First-principles data

We ran PBE on BiIn (P4/nmm) (uniaxial strain ∥ [001]: -2.4%) and found that its length of lattice vector a is 4.995 Å, its cell length c is 4.965 Å, its mass density is 8.682 g cm⁻³, its average nearest-neighbor distance ⟨dNN⟩ is 3.164 Å, its minimum distance from Bi to its nearest neighbors is 3.164 Å and its largest Bi–ligand distance in the first coordination shell is 3.164 Å. When unstrained BiIn (tetragonal PbO (B10) type, P4/nmm) is measured, a = 5 Å (X-ray diffraction).

We ran r2SCAN+rVV10 on PbSiCSn (R3m) and found that its length of lattice vector a is 3.176 Å, its cell length c is 27.32 Å, its mass density is 7.639 g cm⁻³, its average nearest-neighbor distance ⟨dNN⟩ is 2.229 Å, its minimum distance from C to its nearest neighbors is 1.904 Å and its largest C–ligand distance in the first coordination shell is 1.904 Å.

We ran r2SCAN on C2Mo3N2Zr (P-3m1) (+1% (11-20) biaxial strain) and found that its length of lattice vector a is 2.974 Å, its cell length c is 11.69 Å, its mass density is 8.066 g cm⁻³, its average nearest-neighbor distance ⟨dNN⟩ is 2.194 Å, its minimum distance from C to its nearest neighbors is 2.151 Å and its largest C–ligand distance in the first coordination shell is 2.398 Å.

We ran r2SCAN on InN6Sc4Y (C2/m) (+2.4% (001) biaxial strain) and found that its length of lattice vector a is 5.762 Å, its unit-cell edge length b is 10.06 Å, its cell length c is 5.579 Å, its mass density is 5.106 g cm⁻³, its average nearest-neighbor distance ⟨dNN⟩ is 2.266 Å and its minimum distance from Y to its nearest neighbors is 2.334 Å.

When Pt3IrAl4 (R3) (+1% uniaxial strain along [0001]) is calculated with PBEsol, the length of lattice vector a is 6.860 Å, the cell length c is 8.460 Å, the mass density is 12.79 g cm⁻³, the average nearest-neighbor distance ⟨dNN⟩ is 2.569 Å, the minimum distance from Pt to its nearest neighbors is 2.574 Å and the largest Pt–ligand distance in the first coordination shell is 3.027 Å.

When GeMg2N4Si (P21) is calculated with LDA, the length of lattice vector a is 5.355 Å, the unit-cell edge length b is 5.037 Å, the cell length c is 6.498 Å, the mass density is 3.891 g cm⁻³, the average nearest-neighbor distance ⟨dNN⟩ is 1.841 Å and the lattice parameter β (conventional cell) is 90.13 deg.

When TiTaW2 (P-3m1) (-1% uniaxial strain along [11-20]) is calculated with PBEsol, the length of lattice vector a is 4.504 Å, the cell length c is 11.05 Å, the mass density is 15.42 g cm⁻³, the average nearest-neighbor distance ⟨dNN⟩ is 2.709 Å, the minimum distance from Ta to its nearest neighbors is 2.706 Å and the largest Ta–ligand distance in the first coordination shell is 3.187 Å.

We ran PBE on O6Sr2TiZr (I4/m) and found that its length of lattice vector a is 5.682 Å, its cell length c is 8.157 Å, its mass density is 5.175 g cm⁻³ and its average nearest-neighbor distance ⟨dNN⟩ is 2.122 Å.

When CrFePtNi (Pmm2) (-0.75% biaxial strain in the (100) plane) is calculated with r2SCAN, the length of lattice vector a is 2.719 Å, the unit-cell edge length b is 3.590 Å, the cell length c is 5.224 Å, the mass density is 11.78 g cm⁻³, the average nearest-neighbor distance ⟨dNN⟩ is 2.493 Å and the minimum distance from Fe to its nearest neighbors is 2.417 Å.

When a freestanding sheet of I2SSb2Se is calculated with PBE+D3(BJ), the length of lattice vector a is 4.098 Å, the unit-cell edge length b is 8.772 Å, the average nearest-neighbor distance ⟨dNN⟩ is 2.751 Å, the z_max − z_min of the atomic positions is 11.27 Å, the minimum distance from Se to its nearest neighbors is 2.637 Å and the largest Se–ligand distance in the first coordination shell is 2.813 Å.

When BiDyPd (F-43m) is calculated with PBE (remark: not the ground state), the length of lattice vector a is 6.775 Å, the mass density is 10.21 g cm⁻³ and the average nearest-neighbor distance ⟨dNN⟩ is 2.934 Å. Experimentally, BiDyPd (F-43m) has a = 6.63 Å (half-Heusler, MgAgAs-type (C1b), powder X-ray diffraction).

We ran rev-vdW-DF2 on Mo3Se2Te6W (P3m1) and found that its length of lattice vector a is 3.475 Å, its cell length c is 27.65 Å, its mass density is 8.013 g cm⁻³ and its average nearest-neighbor distance ⟨dNN⟩ is 2.687 Å.